hexagonal FeGe (space group P6/mmm) | GGA-PBEsol | V/N: 13.8 Å^3/atom; vs expt.: FeGe (P213): volume = 12.89 Å³/atom (diffraction)
Sn4Cu (space group Ccce) | GGA-PBEsol | calculated electronic band gap: 0.00 eV
silicon dioxide (space group P2_1/c), (100) plane strained biaxially by +0.75% | non-SCC DFTB (tight binding) | V/N: 13.6 Å^3/atom; vs expt.: unstrained SiO2 (P3221): volume = 12.56 Å³/atom (298 K, diffraction)
C11b Cr2Al (space group I4/mmm), +1% uniaxial strain along [100] | r²SCAN | lowest optical phonon frequency at Γ (imaginary shown as negative): 232.1 cm^-1
Ca2FeCo3Si2P2 (space group C2) | r²SCAN | lattice constant a: 5.395 angstrom | length of lattice vector b: 9.797 angstrom | c lattice constant: 5.397 angstrom | D_calc: 5.017 g/cc | mean nearest-neighbor separation: 2.362 angstrom | β angle of the conventional unit cell: 90.02 degrees
AlIrMo4Nb2 (space group Pm) | PET-OMAD-S (machine-learned potential) | V/N: 15.6 Å^3/atom
CoZrGe2 (space group P4/nmm) | GGA-PBEsol | ΔEf: -0.63 eV per atom
Li4S3OH4 (space group Pm) | RPA@r2SCAN | ΔEf: -1.10 eV per atom